| compound | symmetry | theory | remark | average volume per atom [A^3/atom] | lab value |
|---|---|---|---|---|---|
| CuRu2PtZn | C2/c | DFT (PBEsol) | - | 13 | - |
| BiIn2Sb | No. 122 | r2SCAN meta-GGA | - | 37 | - |
| SeTe | No. 19 | PET-OMAD-S (machine-learned potential) | - | 28 | - |
| Co3Fe5 | No. 139 | MEAM (force field) | - | 12 | - |
| PdSe2 | Pa-3 | DFT (PBEsol) | - | 19 | PdSe2 (Pbca): volume 21.20 Å³/atom (diffraction) |
| CsCuF3 | No. 127 | DFT (PBEsol) | doubtful | 16 | - |
| AlCu2Ni3 | No. 164 | PET-OMat-S (machine-learned potential) | - | 11 | - |
| A15 PdV3 | - | SevenNet-0 (machine-learned potential) | - | 14 | volume 13.96 Å³/atom (diffraction) |
| BiGaNi2Ti2 | No. 122 | r2SCAN meta-GGA | - | 17 | - |
| InLa8Mg2 | No. 12 | r2SCAN meta-GGA | - | 34 | - |
| Au3Ca3PSb2 | No. 189 | BEEF-vdW | - | 24 | - |
| InAlS3 | Cmc21 | PBEsol+D3(BJ) | - | 21 | - |
| AlPd2Y2 | No. 127 | DFT (PBEsol) | - | 21 | - |
| AgAu2Zn4 | No. 166 | r2SCAN meta-GGA | - | 17 | - |
| In3La2Se6Y | No. 12 | HSE06 hybrid DFT | - | 31 | - |
| Al4As3InP2 | No. 8 | DFT (PBEsol) | - | 23 | - |